Calculations on delafossite PdCoO2 in R-3m (at 7.5 GPa) with r2SCAN+rVV10 yield a volume of 9.8 Å³ per atom.
Calculations on Rb4SSe in P4/mmm (+1% biaxial strain in the (001) plane) with DFT-r2SCAN yield a volume of 41.7 Å³ per atom.
Calculations on the calcium magnesium telluride CaMgTe2 in R-3m, rhombohedral with DFT-HSE06 yield a volume of 29.1 Å³ per atom.
Calculations on B2PN in R3m, rhombohedral with DFT-r2SCAN yield a volume of 8.8 Å³ per atom.
Calculations on MgAuP in P4/nmm with TM yield a volume of 17.4 Å³ per atom.
With DFT-PBEsol, we obtain for the cadmium tin antimonide Cd4SnSb in P4/mmm, tetragonal a volume of 26.7 Å³ per atom.
Calculations on the barium gold oxide BaAuO2 in P63/mmc, hexagonal with DFT-HSE06 yield a volume of 23.3 Å³ per atom.
Calculations on the indium gallium sulfide In5GaS8 in I-4, tetragonal (uniaxial [110] strain of -1%) with PET-OMAD-S (machine-learned potential) yield a volume of 23.0 Å³ per atom.
With DFT-PBEsol, we obtain for La4Se5S in Pm, monoclinic a volume of 28.8 Å³ per atom.
With DFT-PBEsol, we obtain for the Zr-Sc-Zn compound Zr3Sc2Zn in P4/mmm, tetragonal a volume of 21.0 Å³ per atom.
Calculations on the Nb-Cu-Ag compound Nb6Cu3Ag in Amm2, orthorhombic with DFT-r2SCAN yield a volume of 16.2 Å³ per atom.
Calculations on K6OSI2 in Fm-3m with DFT-PBEsol yield a volume of 34.7 Å³ per atom.
With DFT (LDA), we obtain for the Hf-Sn compound Hf3Sn in P63/mmc, hexagonal a volume of 20.4 Å³ per atom.
With DFT-PBEsol, we obtain for SbNO in Cc, monoclinic a volume of 20.2 Å³ per atom.
With MACE-MPA-0 (machine-learned potential), we obtain for the W-Mo-Mn compound WMo2Mn in F-43m, cubic a volume of 14.9 Å³ per atom.
Calculations on HfW3Se7Te in P3m1, trigonal with HSE06+D3(BJ) yield a volume of 20.5 Å³ per atom.
Calculations on the W-Cu-Pt compound W2CuPt in P4/mmm, tetragonal with PET-MAD-S 1.6 (machine-learned potential) yield a volume of 14.6 Å³ per atom.
With GFN1-xTB (tight binding), we obtain for TiPt2SSe5 in P3m1, trigonal (remark: doubtful: it relaxed to a cell whose proportions differ from the given one's by over 8%) a volume of 18.3 Å³ per atom.
Calculations on the Hf-Cu-Zn compound HfCu2Zn in P4/mmm, tetragonal with OFR2 yield a volume of 14.7 Å³ per atom.
With PET-MAD-S 1.6 (machine-learned potential), we obtain for monoclinic Cu2SiS3 (uniaxial [001] strain of +2.4%) a volume of 17.6 Å³ per atom.
With vdW-DF3-opt2, we obtain for CdHg2Zn2Se5 in R3m a volume of 26.8 Å³ per atom.
Calculations on zinc-blende SiGe in F-43m (+1% uniaxial strain along [110]) with DFT-PBEsol yield a volume of 21.4 Å³ per atom.
With PET-OMat-S (machine-learned potential), we obtain for Zn2STe in P3m1, trigonal a volume of 24.8 Å³ per atom.
With MACE-MPA-0 (machine-learned potential), we obtain for the nickel tin germanide Ni8SnGe in C2/m, monoclinic a volume of 13.3 Å³ per atom.
Calculations on the titanium nickel silicide TiNiSi4 in R-3m, rhombohedral with PET-OMat-S (machine-learned potential) yield a volume of 14.8 Å³ per atom.
Calculations on AlGeSi6 in R3 with PET-OMat-S (machine-learned potential) yield a volume of 19.2 Å³ per atom.
With HSE12, we obtain for Ti2Sn in P63/mmc (at 12 GPa) a volume of 16.5 Å³ per atom. When Ti2Sn (P63/mmc) at ambient pressure is measured, the volume is 17.81 Å³/atom (diffraction).
With DFT-r2SCAN, we obtain for the Ca-La-Rh-Co compound CaLaRhCo in Amm2, orthorhombic (remark: doubtful: it relaxed to a cell whose proportions differ from the given one's by over 8%) a volume of 23.9 Å³ per atom.
Calculations on the indium telluride InTe in C2/m, monoclinic with rVV10 yield a volume of 37.4 Å³ per atom. When InTe (Fm-3m) is measured, the volume is 29.22 Å³/atom (diffraction).
With BEEF-vdW, we obtain for RbTcF6 in Fm-3m (+3% biaxial strain in the (110) plane) a volume of 27.4 Å³ per atom.
Calculations on TaSi5C6 in P3m1 with DFT-HSE06 yield a volume of 10.9 Å³ per atom.
Calculations on Hg6MgS2Se5 in R3m, rhombohedral with DFT-r2SCAN yield a volume of 28.0 Å³ per atom.